First-principles data

Task: estimate the PET-OMat-S (machine-learned potential) result for YCoIn2 (Cmcm).
Answer: volume 20.9 Å³ per atom

Q: What does SevenNet-l3i5 (machine-learned potential) give for NaLiZnTe2 (P3m1)?
A: The volume is 27.1 Å³ per atom.

Task: estimate the rSCAN result for HfPdGe (F-43m).
Answer: volume 18.9 Å³ per atom

Q: What does PET-OMAD-S+D3(BJ) (machine-learned potential) give for Cu2Al2SSe3 (C2)?
A: The volume is 19.8 Å³ per atom.

Q: What does MACE-MPA-0 (machine-learned potential) give for AlIn3Ge2S2 (C2)?
A: The volume is 26.9 Å³ per atom.

Task: estimate the HSE06 result for Ca8CoPt (Fm-3m).
Answer: volume 35.3 Å³ per atom

Task: estimate the PET-OMAD-S (machine-learned potential) result for ScHfCuZn (P4mm).
Answer: volume 17.1 Å³ per atom

Q: What does AM05 give for Nb2CrCN2 (Pm)?
A: The volume is 9.9 Å³ per atom.

Task: estimate the MACE-MPA-0 (machine-learned potential) result for ZnSc4Zr (P4/mmm).
Answer: volume 22.5 Å³ per atom

Task: estimate the LDA result for B5P3Sb2 (R3m).
Answer: volume 13.7 Å³ per atom

Task: estimate the SevenNet-l3i5 (machine-learned potential) result for Cs2PdF6 (P-3m1) (at 5 GPa).
Answer: volume 16.9 Å³ per atom
As measured, Cs2PdF6 (Fm-3m) at ambient pressure has a volume of 20.25 Å³/atom (diffraction).

Q: What does r²SCAN+D3(BJ) give for HfSn2Se6 (R-3)?
A: The volume is 26.4 Å³ per atom.